Relaxed structures from a DFT study of Al on Mo's site in MoO3 (Pnma)

They can include metastable forms and reference structures, such as a clean host or a free molecule. Learned potentials proposed many of the starting structures, and made any amorphous part.

A periodic cell (1 Al, 31 Mo and 96 O atoms, charge -1), relaxed in r2SCAN+rVV10 with forces of up to 0.24 eV/Å left:
128
Lattice="0 7.3568 -7.8071 0 -7.3568 -7.8071 -13.7642 0 0" pbc="T T T"
O -11.255 0.924 -14.505
Mo -5.426 0.92 -13.954
O -1.237 -0.927 -13.759
O -3.773 0.92 -13.789
O -5.951 -0.919 -13.649
O -12.449 0.927 -13.618
O -7.833 0.921 -13.646
O -9.956 -1.049 -13.492
Mo -8.312 -0.934 -13.339
Mo -1.429 -0.918 -12.036
Mo -1.429 2.76 -12.035
O -5.647 -2.761 -11.778
O -3.088 -0.89 -11.848
O -5.672 0.923 -11.782
O -0.867 0.92 -11.785
O -3.088 2.732 -11.849
O -0.94 -2.767 -11.733
O -12.855 -0.957 -11.718
O -10.608 0.919 -11.664
O -12.857 2.799 -11.711
O -8.075 -0.926 -11.61
O -8.075 2.769 -11.609
O -10.654 -2.789 -11.534
Mo -12.268 0.92 -11.546
Mo -12.319 -2.76 -11.423
Mo -5.42 -2.758 -10.053
Mo -5.438 0.921 -10.056
Mo -5.42 4.599 -10.053
O -1.259 -4.584 -9.855
O -3.764 -2.759 -9.892
O -1.228 -0.906 -9.865
O -3.781 0.922 -9.904
O -1.23 2.746 -9.866
O -3.764 4.6 -9.891
O -5.958 -0.923 -9.751
O -12.511 0.918 -9.783
O -5.951 -4.595 -9.747
O -12.586 -2.775 -9.704
O -7.807 -2.768 -9.746
O -7.793 0.921 -9.749
O -5.958 2.764 -9.746
O -12.586 4.623 -9.702
O -7.808 4.611 -9.745
O -9.979 -4.693 -9.576
O -9.986 -0.915 -9.617
O -9.986 2.756 -9.615
Mo -8.332 -0.92 -9.453
Mo -8.332 2.762 -9.452
Mo -8.322 -4.607 -9.438
Mo -1.437 -4.576 -8.129
Mo -1.445 -0.904 -8.142
Mo -1.444 2.746 -8.142
Mo -1.437 6.417 -8.129
O -3.106 -0.89 -7.962
O -3.106 2.732 -7.96
O -5.653 -6.438 -7.873
O -3.097 -4.63 -7.917
O -5.645 -2.756 -7.879
O -5.654 0.918 -7.881
O -5.645 4.601 -7.879
O -3.097 6.469 -7.92
Al -12.694 -6.436 -7.768
O -0.864 -6.436 -7.845
O -12.958 -4.573 -7.81
O -0.972 -2.738 -7.815
O -12.883 -0.929 -7.837
O -0.916 0.921 -7.832
O -12.883 2.769 -7.843
O -0.97 4.579 -7.816
O -12.955 6.416 -7.805
O -8.08 -4.601 -7.714
O -10.703 -2.825 -7.709
O -8.094 -0.92 -7.726
O -10.672 0.923 -7.707
O -8.093 2.762 -7.726
O -10.703 4.664 -7.711
O -8.08 6.445 -7.714
Mo -12.335 0.921 -7.561
Mo -12.362 -2.821 -7.513
Mo -12.361 4.663 -7.514
Mo -5.422 -2.756 -6.152
Mo -5.419 0.92 -6.156
Mo -5.423 4.598 -6.152
O -1.235 -4.59 -5.95
O -3.765 -2.756 -5.985
O -3.763 0.92 -5.997
O -3.766 4.598 -5.985
O -1.238 -0.894 -5.949
O -7.789 0.92 -5.851
O -1.236 2.736 -5.948
O -5.951 -4.596 -5.847
O -12.551 -2.723 -5.772
O -7.749 -2.743 -5.848
O -5.946 -0.915 -5.843
O -12.548 0.923 -5.824
O -5.947 2.756 -5.848
O -12.551 4.559 -5.774
O -7.75 4.585 -5.848
O -9.956 -4.465 -5.682
O -9.972 -0.944 -5.727
O -9.972 2.784 -5.73
Mo -8.312 -4.581 -5.531
Mo -8.32 -0.919 -5.546
Mo -8.32 2.761 -5.547
Mo -1.456 -0.912 -4.228
Mo -1.456 2.755 -4.228
O -3.117 -0.903 -4.055
O -3.117 2.745 -4.056
O -5.648 -2.759 -3.971
O -5.645 0.923 -3.974
O -0.94 -2.747 -3.927
O -12.882 -0.89 -3.896
O -0.922 0.921 -3.889
O -12.882 2.732 -3.893
O -8.107 -0.911 -3.814
O -10.679 0.921 -3.823
O -8.107 2.753 -3.815
O -10.655 -2.723 -3.726
Mo -12.32 -2.754 -3.615
Mo -12.329 0.921 -3.587
Mo -5.422 0.921 -2.248
O -3.767 0.921 -2.08
O -1.256 -0.932 -2.048
O -5.951 -0.92 -1.945
O -7.755 0.922 -1.94
O -9.979 -0.816 -1.766
O -12.449 0.92 -1.825
Mo -8.322 -0.907 -1.631

A periodic cell (1 Al, 31 Mo and 96 O atoms, charge +1), relaxed in r2SCAN+rVV10 with forces of up to 0.26 eV/Å left:
128
Lattice="0 7.3568 -7.8071 0 -7.3568 -7.8071 -13.7642 0 0" pbc="T T T"
O -11.252 0.92 -14.517
Mo -5.433 0.919 -13.964
O -1.231 -0.899 -13.771
O -12.356 0.919 -13.808
O -3.775 0.921 -13.805
O -5.97 -0.92 -13.654
O -7.809 0.92 -13.644
O -9.979 -0.973 -13.54
Mo -8.313 -0.928 -13.355
Mo -1.441 -0.919 -12.039
Mo -1.44 2.76 -12.037
O -3.094 -0.893 -11.86
O -3.093 2.735 -11.859
O -5.664 -2.761 -11.787
O -12.806 -0.886 -11.802
O -5.674 0.924 -11.789
O -0.836 0.92 -11.769
O -12.804 2.725 -11.797
O -0.914 -2.748 -11.741
O -10.637 -2.772 -11.552
O -8.117 -0.935 -11.629
O -10.657 0.917 -11.611
O -8.117 2.776 -11.629
Mo -12.296 -2.756 -11.446
Mo -12.305 0.919 -11.363
Mo -5.434 -2.759 -10.062
Mo -5.448 0.92 -10.063
Mo -5.433 4.598 -10.062
O -3.774 -2.749 -9.909
O -1.198 -0.894 -9.863
O -3.79 0.92 -9.905
O -1.198 2.734 -9.863
O -3.774 4.589 -9.91
O -5.961 -4.596 -9.754
O -1.229 -4.562 -9.849
O -5.982 -0.923 -9.762
O -7.804 0.921 -9.761
O -5.981 2.763 -9.755
O -7.83 -2.767 -9.745
O -12.57 -2.717 -9.725
O -12.505 0.916 -9.652
O -12.571 4.561 -9.726
O -7.83 4.608 -9.743
O -9.994 -4.704 -9.563
O -9.996 -0.899 -9.612
O -9.996 2.739 -9.61
Mo -8.331 -4.608 -9.444
Mo -8.337 -0.919 -9.445
Mo -8.337 2.76 -9.444
Mo -1.461 -4.554 -8.125
Mo -1.438 -0.901 -8.134
Mo -1.439 2.741 -8.135
Mo -1.463 6.395 -8.124
O -3.115 -4.598 -7.955
O -3.095 -0.903 -7.974
O -3.096 2.742 -7.976
O -3.117 6.44 -7.954
Al -12.794 -6.438 -7.939
O -5.658 -6.44 -7.882
O -0.864 -6.437 -7.877
O -5.656 -2.753 -7.885
O -5.669 0.916 -7.884
O -5.655 4.6 -7.885
O -12.879 -4.606 -7.812
O -0.933 -2.74 -7.811
O -12.847 -0.917 -7.795
O -0.903 0.921 -7.808
O -12.848 2.757 -7.799
O -0.934 4.58 -7.811
O -12.881 6.446 -7.809
O -8.081 -4.619 -7.722
O -10.685 -2.804 -7.714
O -8.107 -0.914 -7.722
O -8.106 2.754 -7.721
O -10.687 4.645 -7.718
O -8.079 6.46 -7.722
O -10.665 0.922 -7.627
Mo -12.338 -2.813 -7.523
Mo -12.321 0.92 -7.478
Mo -12.339 4.652 -7.524
Mo -5.431 -2.754 -6.159
Mo -5.43 0.919 -6.16
Mo -5.43 4.594 -6.159
O -1.229 -4.615 -5.962
O -3.772 -2.757 -5.996
O -3.772 0.92 -6.008
O -3.771 4.596 -5.996
O -5.972 -4.597 -5.855
O -7.781 -2.757 -5.861
O -1.223 -0.901 -5.94
O -1.225 2.744 -5.939
O -5.965 2.757 -5.854
O -7.78 4.598 -5.861
O -12.535 -2.756 -5.781
O -5.965 -0.918 -5.847
O -7.812 0.92 -5.841
O -12.535 4.591 -5.781
O -9.979 -4.544 -5.732
O -9.989 -0.95 -5.727
O -12.56 0.923 -5.741
O -9.989 2.79 -5.729
Mo -8.313 -4.588 -5.547
Mo -8.333 -0.921 -5.545
Mo -8.333 2.761 -5.546
Mo -1.453 -0.913 -4.218
Mo -1.454 2.754 -4.216
O -3.108 -0.913 -4.059
O -3.109 2.753 -4.056
O -5.665 -2.763 -3.98
O -5.655 0.923 -3.983
O -0.913 -2.767 -3.933
O -12.822 -0.913 -3.899
O -0.914 0.92 -3.88
O -12.823 2.754 -3.893
O -8.127 -0.926 -3.816
O -10.634 0.921 -3.832
O -8.125 2.766 -3.817
O -10.637 -2.742 -3.745
Mo -12.295 -2.76 -3.64
Mo -12.28 0.92 -3.647
Mo -5.429 0.92 -2.258
O -3.771 0.92 -2.094
O -1.231 -0.951 -2.041
O -5.962 -0.922 -1.954
O -7.769 0.921 -1.961
O -12.437 0.917 -1.877
O -9.995 -0.809 -1.754
Mo -8.331 -0.907 -1.637

A periodic cell (1 Al, 31 Mo and 96 O atoms, charge -2, atomic moments summing to 0.8 μB), relaxed in r2SCAN+rVV10 with forces of up to 0.12 eV/Å left:
128
Lattice="0 7.3568 -7.8071 0 -7.3568 -7.8071 -13.7642 0 0" pbc="T T T"
Mo -5.438 0.919 -13.955
O -3.786 0.92 -13.769
O -5.961 -0.922 -13.653
O -1.215 -0.936 -13.711
O -7.799 0.919 -13.664
O -10.002 -0.92 -13.515
O -12.502 0.921 -13.462
Mo -8.352 -0.917 -13.368
Mo -1.438 -0.918 -11.996
Mo -1.438 2.757 -11.996
O -5.656 -2.766 -11.783
O -3.104 -0.947 -11.835
O -5.676 0.921 -11.782
O -3.105 2.784 -11.835
O -0.926 -2.779 -11.695
O -12.862 -0.98 -11.676
O -0.98 0.919 -11.704
O -12.862 2.818 -11.673
O -10.647 -2.768 -11.575
O -8.101 -0.925 -11.638
Mo -12.234 0.919 -11.625
O -10.56 0.918 -11.57
O -8.102 2.764 -11.639
Mo -12.313 -2.764 -11.41
Mo -5.437 -2.764 -10.054
Mo -5.441 0.92 -10.057
Mo -5.437 4.603 -10.054
O -3.783 -2.778 -9.873
O -3.785 0.92 -9.899
O -3.783 4.618 -9.874
O -5.967 -4.601 -9.75
O -1.199 -4.629 -9.832
O -7.796 -2.767 -9.763
O -5.964 -0.922 -9.758
O -1.239 -0.941 -9.841
O -12.569 0.918 -9.808
O -7.813 0.92 -9.767
O -5.964 2.761 -9.753
O -1.239 2.781 -9.841
O -7.796 4.605 -9.763
O -12.535 -2.824 -9.682
O -12.534 4.667 -9.683
O -9.997 -4.612 -9.621
O -9.994 -0.962 -9.625
O -9.994 2.801 -9.624
Mo -8.349 -4.605 -9.453
Mo -8.343 -0.926 -9.469
Mo -8.343 2.765 -9.468
Mo -1.355 -4.613 -8.103
Mo -1.426 -0.921 -8.117
Mo -1.426 2.76 -8.117
Mo -1.355 6.451 -8.103
O -5.655 -6.439 -7.878
O -3.02 -4.667 -7.892
O -5.67 -2.759 -7.881
O -12.878 -0.947 -7.865
O -3.09 -0.921 -7.927
O -5.667 0.917 -7.883
O -12.878 2.785 -7.868
O -3.09 2.76 -7.928
O -5.67 4.603 -7.881
O -3.02 6.505 -7.893
O -0.768 -6.437 -7.763
O -0.93 -2.759 -7.806
O -10.644 0.92 -7.783
O -0.937 0.92 -7.834
O -0.93 4.598 -7.806
O -10.703 -6.435 -7.673
O -12.895 -4.587 -7.721
O -8.105 -4.595 -7.726
O -10.667 -2.807 -7.662
O -8.102 -0.921 -7.74
Mo -12.314 0.92 -7.658
O -8.102 2.76 -7.74
O -10.667 4.644 -7.662
O -12.895 6.425 -7.719
O -8.106 6.434 -7.728
Al -12.482 -6.437 -7.496
Mo -12.332 -2.816 -7.49
Mo -12.332 4.654 -7.491
Mo -5.436 -2.761 -6.154
Mo -5.441 0.919 -6.155
Mo -5.436 4.6 -6.154
O -3.781 -2.756 -5.999
O -3.786 0.92 -5.988
O -3.781 4.596 -5.999
O -5.962 -4.596 -5.851
O -1.214 -4.583 -5.904
O -7.805 -2.758 -5.86
O -1.222 -0.912 -5.937
O -12.528 0.921 -5.918
O -7.797 0.919 -5.862
O -5.968 2.759 -5.855
O -1.223 2.751 -5.937
O -7.804 4.598 -5.86
O -12.548 -2.699 -5.757
O -5.968 -0.92 -5.85
O -12.547 4.535 -5.757
O -10.002 -4.598 -5.708
O -9.995 -0.913 -5.736
O -9.995 2.752 -5.739
Mo -8.352 -4.601 -5.561
Mo -8.344 -0.92 -5.562
Mo -8.344 2.759 -5.563
Mo -1.427 -0.919 -4.213
Mo -1.427 2.758 -4.212
O -5.656 -2.756 -3.976
O -3.091 -0.907 -4.029
O -5.666 0.922 -3.978
O -3.091 2.747 -4.029
O -0.926 -2.739 -3.889
O -12.876 -0.894 -3.908
O -0.902 0.919 -3.905
O -12.876 2.733 -3.906
O -10.647 -2.747 -3.767
O -8.118 -0.918 -3.833
O -10.669 0.919 -3.805
O -8.119 2.757 -3.834
Mo -12.313 -2.753 -3.603
Mo -12.327 0.92 -3.564
Mo -5.435 0.92 -2.25
O -3.78 0.92 -2.089
O -1.198 -0.89 -2.025
O -7.797 0.92 -1.958
O -5.967 -0.916 -1.948
O -9.998 -0.904 -1.815
O -12.477 0.919 -1.839
Mo -8.349 -0.912 -1.647

A periodic cell (1 Al, 31 Mo and 96 O atoms, atomic moments summing to 0.9 μB), relaxed in r2SCAN+rVV10 with forces of up to 0.22 eV/Å left:
128
Lattice="0 7.3568 -7.8071 0 -7.3568 -7.8071 -13.7642 0 0" pbc="T T T"
O -11.313 0.922 -14.525
Mo -5.424 0.92 -13.958
O -1.239 -0.9 -13.765
O -12.439 0.922 -13.758
O -3.767 0.921 -13.796
O -5.951 -0.92 -13.65
O -7.811 0.921 -13.641
O -9.952 -1.01 -13.504
Mo -8.3 -0.93 -13.337
Mo -1.44 -0.918 -12.037
Mo -1.439 2.76 -12.036
O -3.095 -0.894 -11.852
O -3.095 2.735 -11.853
O -5.651 -2.76 -11.781
O -12.833 -0.897 -11.763
O -5.667 0.923 -11.784
O -0.855 0.92 -11.763
O -12.832 2.739 -11.758
O -0.927 -2.752 -11.74
O -8.083 -0.929 -11.61
O -10.657 0.919 -11.625
O -8.083 2.772 -11.61
O -10.649 -2.779 -11.54
Mo -12.311 -2.753 -11.439
Mo -12.308 0.92 -11.39
Mo -5.425 -2.757 -10.055
Mo -5.438 0.921 -10.057
Mo -5.425 4.597 -10.055
O -1.254 -4.56 -9.853
O -3.766 -2.751 -9.897
O -1.212 -0.898 -9.859
O -3.78 0.921 -9.904
O -1.213 2.738 -9.86
O -3.767 4.591 -9.898
O -5.965 -0.921 -9.753
O -7.796 0.921 -9.751
O -5.952 -4.594 -9.749
O -7.815 -2.767 -9.743
O -12.584 -2.72 -9.722
O -12.501 0.917 -9.672
O -5.965 2.762 -9.747
O -12.585 4.567 -9.723
O -7.817 4.61 -9.741
O -9.98 -4.696 -9.57
O -9.987 -0.903 -9.606
O -9.988 2.745 -9.604
Mo -8.32 -4.606 -9.438
Mo -8.33 -0.918 -9.445
Mo -8.33 2.761 -9.444
Mo -1.462 -4.557 -8.129
Mo -1.444 -0.901 -8.133
Mo -1.444 2.741 -8.134
Mo -1.463 6.398 -8.129
O -3.103 -0.893 -7.964
O -3.102 2.732 -7.964
Al -12.783 -6.436 -7.895
O -5.649 -6.439 -7.876
O -0.879 -6.436 -7.88
O -3.117 -4.605 -7.935
O -5.647 -2.753 -7.88
O -5.657 0.918 -7.88
O -5.647 4.599 -7.88
O -3.119 6.446 -7.936
O -12.932 -4.584 -7.84
O -0.957 -2.736 -7.805
O -12.866 -0.916 -7.796
O -0.908 0.921 -7.811
O -12.867 2.758 -7.801
O -0.958 4.577 -7.807
O -12.932 6.426 -7.836
O -8.077 -4.609 -7.715
O -10.703 -2.823 -7.714
O -8.095 -0.919 -7.72
O -8.094 2.76 -7.719
O -10.703 4.665 -7.717
O -8.073 6.451 -7.714
O -10.671 0.923 -7.631
Mo -12.358 -2.821 -7.519
Mo -12.33 0.921 -7.484
Mo -12.359 4.662 -7.52
Mo -5.422 -2.753 -6.154
Mo -5.422 0.92 -6.155
Mo -5.421 4.595 -6.154
O -1.236 -4.614 -5.957
O -3.764 -2.753 -5.989
O -3.765 0.92 -5.999
O -3.764 4.594 -5.989
O -1.23 -0.896 -5.939
O -1.231 2.739 -5.939
O -5.952 -4.596 -5.849
O -12.547 -2.76 -5.777
O -7.757 -2.75 -5.848
O -5.953 -0.916 -5.842
O -7.8 0.92 -5.845
O -5.953 2.756 -5.848
O -12.547 4.596 -5.777
O -7.757 4.593 -5.848
O -9.953 -4.504 -5.695
O -9.976 -0.954 -5.723
O -12.565 0.924 -5.749
O -9.976 2.796 -5.725
Mo -8.3 -4.585 -5.53
Mo -8.321 -0.92 -5.542
Mo -8.321 2.762 -5.543
Mo -1.457 -0.913 -4.218
Mo -1.457 2.755 -4.218
O -3.114 -0.91 -4.056
O -3.115 2.751 -4.055
O -5.652 -2.761 -3.973
O -5.649 0.923 -3.977
O -0.927 -2.762 -3.932
O -12.849 -0.906 -3.895
O -0.922 0.921 -3.877
O -12.849 2.749 -3.892
O -8.113 -0.918 -3.812
O -10.651 0.922 -3.833
O -8.112 2.759 -3.814
O -10.649 -2.733 -3.733
Mo -12.311 -2.76 -3.632
Mo -12.299 0.921 -3.628
Mo -5.423 0.921 -2.252
O -3.766 0.921 -2.087
O -1.253 -0.953 -2.046
O -5.953 -0.921 -1.948
O -12.441 0.919 -1.862
O -7.757 0.922 -1.947
O -9.98 -0.81 -1.757
Mo -8.32 -0.907 -1.63

The host's own cell (MoO3), relaxed in HSE06 with the lattice held:
{"group": "Pnma", "cell": {"a": 13.764, "b": 3.678, "c": 3.904}, "sites": [["Mo", "4c", 0.1027, 0.25, 0.0811], ["O", "4c", 0.0651, 0.75, 0.0022], ["O", "4c", 0.0884, 0.25, 0.519], ["O", "4c", 0.2218, 0.25, 0.0333]]}

A periodic cell (1 Al, 31 Mo and 96 O atoms, charge +1), relaxed in HSE06 with forces of up to 0.33 eV/Å left:
128
Lattice="0 7.3568 -7.8071 0 -7.3568 -7.8071 -13.7642 0 0" pbc="T T T"
O -11.246 0.921 -14.475
Mo -5.464 0.92 -13.98
O -1.217 -0.887 -13.761
O -12.269 0.92 -13.839
O -3.823 0.92 -13.795
O -5.992 -0.919 -13.669
O -9.917 -0.914 -13.581
O -7.768 0.92 -13.648
Mo -8.273 -0.922 -13.346
Mo -1.401 -0.924 -12.045
Mo -1.401 2.764 -12.045
O -5.68 -2.755 -11.786
O -3.034 -0.89 -11.845
O -5.677 0.92 -11.786
O -0.808 0.92 -11.757
O -12.833 2.714 -11.75
O -3.034 2.73 -11.845
O -0.889 -2.747 -11.748
O -12.833 -0.874 -11.749
O -10.681 -2.759 -11.559
O -8.123 -0.921 -11.638
O -10.756 0.92 -11.575
O -8.122 2.761 -11.638
Mo -12.324 -2.757 -11.429
Mo -12.38 0.92 -11.268
Mo -5.472 -2.755 -10.079
Mo -5.485 0.92 -10.076
Mo -5.472 4.596 -10.079
O -3.831 -2.74 -9.905
O -3.846 0.92 -9.887
O -3.831 4.581 -9.905
O -5.981 -4.594 -9.773
O -1.232 -4.556 -9.835
O -6.006 -0.921 -9.77
O -1.18 -0.899 -9.847
O -1.18 2.738 -9.846
O -6.006 2.762 -9.77
O -7.815 -2.765 -9.748
O -12.579 -2.732 -9.729
O -7.79 0.92 -9.747
O -12.579 4.572 -9.729
O -7.815 4.605 -9.748
O -9.941 -4.713 -9.578
O -9.949 -0.896 -9.609
O -12.522 0.921 -9.572
O -9.949 2.736 -9.61
Mo -8.295 -4.609 -9.439
Mo -8.307 -0.919 -9.432
Mo -8.307 2.76 -9.432
Al -12.856 -6.436 -8.093
Mo -1.458 -4.546 -8.128
Mo -1.4 -0.901 -8.136
Mo -1.4 2.741 -8.136
Mo -1.457 6.386 -8.129
O -3.038 -0.904 -7.959
O -3.038 2.744 -7.959
O -5.662 -6.436 -7.88
O -0.914 -6.437 -7.907
O -3.095 -4.575 -7.945
O -5.666 -2.755 -7.882
O -5.684 0.921 -7.88
O -5.667 4.596 -7.882
O -3.094 6.414 -7.945
O -12.891 -4.639 -7.816
O -0.914 -2.746 -7.808
O -12.86 -0.926 -7.761
O -0.886 0.92 -7.806
O -12.86 2.766 -7.76
O -0.913 4.587 -7.807
O -12.891 6.479 -7.816
O -8.065 -4.609 -7.735
O -10.74 -2.817 -7.726
O -8.096 -0.922 -7.727
O -8.096 2.762 -7.727
O -10.74 4.655 -7.725
O -8.065 6.45 -7.735
O -10.71 0.92 -7.595
Mo -12.373 -2.832 -7.506
Mo -12.349 0.92 -7.461
Mo -12.372 4.671 -7.506
Mo -5.469 -2.752 -6.173
Mo -5.47 0.92 -6.173
Mo -5.469 4.593 -6.173
O -1.217 -4.63 -5.954
O -3.829 -2.758 -5.981
O -3.829 0.921 -6.001
O -3.829 4.598 -5.981
O -5.991 -4.597 -5.862
O -5.992 -0.917 -5.862
O -1.214 -0.907 -5.926
O -1.214 2.747 -5.927
O -5.992 2.758 -5.862
O -9.917 -4.603 -5.773
O -12.537 -2.799 -5.785
O -7.769 -2.762 -5.845
O -7.802 0.92 -5.84
O -12.538 4.639 -5.784
O -7.769 4.602 -5.846
O -9.938 -0.964 -5.741
O -12.601 0.92 -5.738
O -9.938 2.804 -5.741
Mo -8.273 -4.594 -5.539
Mo -8.301 -0.922 -5.537
Mo -8.301 2.763 -5.537
Mo -1.419 -0.91 -4.221
Mo -1.419 2.749 -4.221
O -5.68 -2.761 -3.979
O -3.056 -0.914 -4.043
O -5.661 0.92 -3.981
O -3.056 2.755 -4.044
O -0.889 -2.77 -3.941
O -12.825 -0.915 -3.913
O -10.646 0.919 -3.907
O -0.896 0.92 -3.883
O -12.825 2.755 -3.913
O -10.681 -2.757 -3.751
O -8.118 -0.921 -3.825
O -8.118 2.761 -3.825
Mo -12.276 0.92 -3.717
Mo -12.324 -2.76 -3.622
Mo -5.464 0.92 -2.273
O -3.824 0.92 -2.079
O -1.232 -0.962 -2.028
O -5.981 -0.923 -1.965
O -12.397 0.92 -1.957
O -7.747 0.92 -1.95
O -9.941 -0.803 -1.77
Mo -8.296 -0.908 -1.631

A periodic cell (1 Al, 31 Mo and 96 O atoms, charge +1), relaxed in HSE06 with forces of up to 0.30 eV/Å left:
128
Lattice="0 7.3568 -7.8071 0 -7.3568 -7.8071 -13.7642 0 0" pbc="T T T"
O -11.148 0.92 -14.512
Mo -5.452 0.92 -13.978
O -12.156 0.92 -13.859
O -1.228 -0.883 -13.769
O -3.811 0.92 -13.797
O -5.971 -0.921 -13.667
O -7.759 0.92 -13.632
O -9.887 -0.957 -13.538
Mo -8.245 -0.929 -13.323
Mo -1.407 -0.929 -12.052
Mo -1.407 2.769 -12.051
O -5.673 -2.756 -11.784
O -0.902 -2.749 -11.753
O -3.039 -0.892 -11.844
O -5.666 0.92 -11.782
O -0.815 0.92 -11.764
O -3.039 2.732 -11.843
O -12.856 -0.873 -11.739
O -12.856 2.713 -11.739
O -10.696 -2.753 -11.556
O -8.085 -0.924 -11.615
O -10.781 0.92 -11.587
O -8.085 2.765 -11.614
Mo -12.338 -2.757 -11.432
Mo -12.402 0.92 -11.26
Mo -5.465 -2.756 -10.077
Mo -5.477 0.92 -10.072
Mo -5.465 4.596 -10.077
O -3.823 -2.739 -9.907
O -3.837 0.92 -9.883
O -3.823 4.579 -9.907
O -5.974 -4.593 -9.768
O -1.254 -4.55 -9.833
O -5.994 -0.922 -9.764
O -1.189 -0.896 -9.846
O -1.189 2.736 -9.847
O -5.994 2.762 -9.764
O -7.811 -2.766 -9.738
O -12.597 -2.738 -9.732
O -7.782 0.92 -9.738
O -12.597 4.578 -9.732
O -7.811 4.606 -9.738
O -9.935 -4.72 -9.57
O -9.943 -0.892 -9.603
O -12.529 0.92 -9.566
O -9.943 2.732 -9.603
Mo -8.289 -4.61 -9.429
Mo -8.301 -0.919 -9.425
Mo -8.301 2.76 -9.425
Al -12.953 -6.437 -8.17
Mo -1.488 -4.528 -8.127
Mo -1.408 -0.899 -8.137
Mo -1.408 2.739 -8.137
Mo -1.488 6.369 -8.127
O -3.046 -0.905 -7.958
O -3.045 2.745 -7.958
O -5.659 -6.437 -7.877
O -0.956 -6.437 -7.916
O -3.124 -4.554 -7.944
O -5.656 -2.753 -7.878
O -5.679 0.92 -7.877
O -5.656 4.593 -7.878
O -3.124 6.395 -7.944
O -12.918 -4.654 -7.846
O -0.925 -2.744 -7.804
O -12.861 -0.928 -7.761
O -0.892 0.92 -7.808
O -12.861 2.768 -7.761
O -0.925 4.585 -7.804
O -12.918 6.494 -7.846
O -8.061 -4.613 -7.726
O -10.753 -2.836 -7.732
O -8.086 -0.924 -7.72
O -8.086 2.764 -7.72
O -10.753 4.676 -7.732
O -8.06 6.454 -7.726
O -10.712 0.92 -7.584
Mo -12.386 -2.848 -7.519
Mo -12.351 0.92 -7.471
Mo -12.386 4.688 -7.519
Mo -5.456 -2.749 -6.17
Mo -5.461 0.92 -6.171
Mo -5.456 4.59 -6.17
O -1.228 -4.634 -5.962
O -3.816 -2.747 -5.978
O -3.82 0.92 -6.004
O -3.816 4.587 -5.978
O -5.971 -4.596 -5.86
O -5.98 -0.915 -5.856
O -1.223 -0.9 -5.928
O -1.223 2.74 -5.928
O -5.98 2.755 -5.856
O -12.55 -2.824 -5.798
O -7.745 -2.758 -5.838
O -7.8 0.92 -5.836
O -7.745 4.598 -5.838
O -12.55 4.664 -5.798
O -9.887 -4.559 -5.73
O -9.93 -0.979 -5.742
O -12.625 0.92 -5.747
O -9.93 2.819 -5.741
Mo -8.245 -4.587 -5.516
Mo -8.293 -0.923 -5.532
Mo -8.293 2.763 -5.532
Mo -1.432 -0.908 -4.223
Mo -1.433 2.748 -4.223
O -5.673 -2.76 -3.977
O -3.069 -0.913 -4.048
O -5.657 0.92 -3.979
O -3.069 2.753 -4.048
O -0.902 -2.767 -3.946
O -12.829 -0.919 -3.934
O -10.64 0.92 -3.93
O -0.911 0.92 -3.878
O -12.829 2.76 -3.934
O -8.115 -0.922 -3.821
Mo -12.27 0.92 -3.754
O -8.115 2.762 -3.821
O -10.696 -2.764 -3.749
Mo -12.338 -2.76 -3.625
Mo -5.46 0.92 -2.271
O -3.82 0.92 -2.077
O -1.254 -0.966 -2.026
O -5.974 -0.923 -1.961
O -12.408 0.92 -1.997
O -7.738 0.92 -1.946
O -9.935 -0.797 -1.763
Mo -8.289 -0.907 -1.622
